Benchmark for C12H4O2S5 (P-1)

Volume: calculated: r2SCAN+rVV10 12.73 Å³/atom | experiment: 13.10 Å³/atom (100 K, diffraction)